Calculated properties

MACE-MPA-0 (machine-learned potential) gives FeCo7 in Cmm2 a bulk modulus of 181 GPa. DFT-LDA predicts that cubic rubidium lead iodide in Pm-3m, cubic has a bulk modulus of 21 GPa. PBE+D3(BJ)-ATM+SOC predicts that bcc tantalum has a bulk modulus of 206 GPa. Experiment gives it a bulk modulus of 191.6 GPa (single crystal, resonant ultrasound spectroscopy). MACE-MPA-0 (machine-learned potential) predicts that Nb₂CuCo in P4/mmm, tetragonal has a bulk modulus of 160 GPa. SevenNet-l3i5 (machine-learned potential) gives Mn₃Ni₃Ge₂ in R-3m, rhombohedral a bulk modulus of 156 GPa. MACE-MPA-0 (machine-learned potential) predicts that TaW₄C₅ in P-6m2, hexagonal has a bulk modulus of 456 GPa. GGA-PBE predicts that rock-salt YSe in Fm-3m has a bulk modulus of 79 GPa. As measured, it has a bulk modulus of 82 GPa. GGA-PBEsol gives spinel MgV₂O₄ (remark: not the ground state) a bulk modulus of 174 GPa.